vdW-DF-C09 predicts that HfVPt2S8 (space group P2/m) has a DOS within ~0.4 eV of E_F of 0.415 states/eV per atom, a spin polarization P close to the Fermi level of 53.26 % and a maximum site-projected spin moment of 1.122 μ_B.
BEEF-vdW gives CaPdPb4 (space group Cmcm) a DOS within ~0.4 eV of E_F of 0.499 states/eV per atom.
r2SCAN meta-GGA predicts that Ti3Fe3CN5 (space group P3m1) (on the lattice of Ti3Al3CN5) has a DOS within ~0.4 eV of E_F of 0.515 states/eV per atom, a spin polarization P close to the Fermi level of -53.55 % and a maximum site-projected spin moment of 3.597 μ_B.
rev-vdW-DF2 predicts that ZrW2MoSe3S5 (space group Pm) has a DOS within ~0.4 eV of E_F of 0.314 states/eV per atom.
vdW-DF3-opt2 predicts that Nb2MoReSe8 (space group P3m1) has a DOS within ~0.4 eV of E_F of 0.540 states/eV per atom.
DFT-LDA gives MgPd2Zn (space group P4/mmm) (P4/mmm order with 67% unlike pairs) (remark: doubtful: the k-mesh, or the interpolation on it, may be too coarse) a DOS within ~0.4 eV of E_F of 0.277 states/eV per atom.
HSE06 hybrid DFT gives Ni3Pt5Si4 (space group C2) a DOS within ~0.4 eV of E_F of 0.283 states/eV per atom.
rMS-RPBEl gives HfTi2Zn2Al2 (space group C2/m) (+0.75% biaxial strain in the (001) plane) (remark: doubtful: the average over energy may be far from the value at the Fermi level itself, and can even change the other way) a DOS within ~0.4 eV of E_F of 0.722 states/eV per atom.
GGA-PBEsol predicts that Fe14CoGa (space group Cmmm) has a DOS within ~0.4 eV of E_F of 0.890 states/eV per atom, a spin polarization P close to the Fermi level of 7.31 % and a maximum site-projected spin moment of 2.270 μ_B.
r2SCAN meta-GGA gives Ni5CoCu4Bi2 (space group Cm) (remark: doubtful: it relaxed to a cell whose proportions differ from the given one's by over 8%) a DOS within ~0.4 eV of E_F of 0.653 states/eV per atom, a spin polarization P close to the Fermi level of -28.95 % and a maximum site-projected spin moment of 2.095 μ_B.
GGA-PBEsol gives 1T-VTe2 (space group P-3m1) (spins ferromagnetic) a DOS within ~0.4 eV of E_F of 0.853 states/eV per atom, a spin polarization P close to the Fermi level of 43.67 % and a maximum site-projected spin moment of 1.129 μ_B.
WC gives USb2 (space group P4/nmm) a DOS within ~0.4 eV of E_F of 2.162 states/eV per atom and a maximum site-projected spin moment of 1.779 μ_B. When it is measured, the ordered moment is 1.9 μB (for U, at a low temperature, by neutron diffraction, on a single crystal).
r2SCAN meta-GGA predicts that Cr2Pd3Pt3 (space group Fmmm) (spins alternating (100) planes) has a DOS within ~0.4 eV of E_F of 1.171 states/eV per atom and a maximum site-projected spin moment of 3.288 μ_B.
PBEsol+D3 predicts that C20H20F6O4PS12 (space group P-1) has a DOS within ~0.4 eV of E_F of 0.069 states/eV per atom.
optPBE-vdW gives ZrTi2Pd5 (space group I4/mmm) a DOS within ~0.4 eV of E_F of 0.749 states/eV per atom.
GGA-PBEsol gives Ta3W2Mo (space group Cmmm) (-0.5% biaxial strain in the (100) plane) a DOS within ~0.4 eV of E_F of 0.734 states/eV per atom and a mean in-plane stress σ_∥ (positive = tensile) of -1.681 GPa.